Calculated properties

[DFT (PBEsol)] L10 NiFe [P4/mmm, No. 123], (001) in-plane biaxial strain of -2.4%: volume = 10.6 Å^3/atom [experiment: unstrained NiFe (P4/mmm): volume = 11.49 Å³/atom (diffraction)]
[DFT (PBE)] BiSb3Se2Te4, sheet: calculated direct gap Eg,dir = 0.973 eV
[MACE-MPA-0 (machine-learned potential)] Nb3VC2 [P3m1, No. 156], +3% shear deformation between [1-100] and [11-20]: lowest optical phonon frequency at Γ (imaginary shown as negative) = 60.38 cm^-1
[PET-OMat-S (machine-learned potential)] Ni4AgCuSn2 [R-3m, No. 166], (0001) in-plane biaxial strain of -1.6%: volume = 13.8 Å^3/atom
[DFT (PBE)] MoReSSe3 [P3m1, No. 156]: total magnetic moment per atom = 0.03 Bohr magnetons per atom
[PET-OMat-S+D3(BJ) (machine-learned potential)] rubidium hydroxide (RbOH) [Cmcm, No. 63]: lowest optical phonon frequency at Γ (imaginary shown as negative) = -230.7 cm^-1
[HSE06+D3(BJ)] ordered Cd0.5Hg0.5Se0.5Te0.5 [R3m, No. 160], under 2 GPa: calculated band gap = 0.39 eV
[PET-OMat-S (machine-learned potential)] Be3InPAs2 [P-6m2, No. 187]: lowest optical phonon frequency at Γ (imaginary shown as negative) = -175.3 cm^-1